TaRh (P4/nmm); MS-PBEl; average volume per atom: 15.9 Å^3/atom
Ba2CaWO6 (C2/m); rev-vdW-DF2; average volume per atom: 15.0 Å^3/atom; vs observed: Ba2CaWO6 (I4/m): volume = 14.81 Å³/atom (diffraction)
FeCo4Mn (P6/mmm); PBEsol (remark: doubtful); average volume per atom: 10.6 Å^3/atom
1T-HfS2 (P-3m1); PET-OMat-S+D3(BJ) (machine-learned potential); average volume per atom: 21.5 Å^3/atom
ZrTiGe (I4/mmm); HSE06; average volume per atom: 17.9 Å^3/atom
Li2LaAlO4 (I-42m); r²SCAN; average volume per atom: 11.2 Å^3/atom
AuPd (P-6m2); PET-OMAD-S (machine-learned potential); average volume per atom: 15.7 Å^3/atom
Cd3PBrI2 (Pm); PBEsol; average volume per atom: 34.2 Å^3/atom
PbCdSn2TeSe3 (Pmmm); LDA; average volume per atom: 26.2 Å^3/atom
KBiTeSe (R3m); PET-MAD-S 1.6 (machine-learned potential); average volume per atom: 33.9 Å^3/atom
Ta2NbAsB2 (Amm2); PBEsol; average volume per atom: 14.1 Å^3/atom
MoAs2 (C2/m), +0.8% biaxial strain in the (001) plane; HSE06; average volume per atom: 16.7 Å^3/atom; vs observed: unstrained MoAs2 (C2): volume = 16.77 Å³/atom (diffraction)
FrCsBaSrF6 (F-43m); MS1; average volume per atom: 24.3 Å^3/atom
Hf2RhAg3 (P4mm); r²SCAN; average volume per atom: 17.8 Å^3/atom
ordered AlGaS2.5Se0.5 (C2); HSE06; average volume per atom: 18.1 Å^3/atom
ordered Sc0.75Al0.25N (Pm-3m), at 20 GPa; PBEsol; average volume per atom: 9.8 Å^3/atom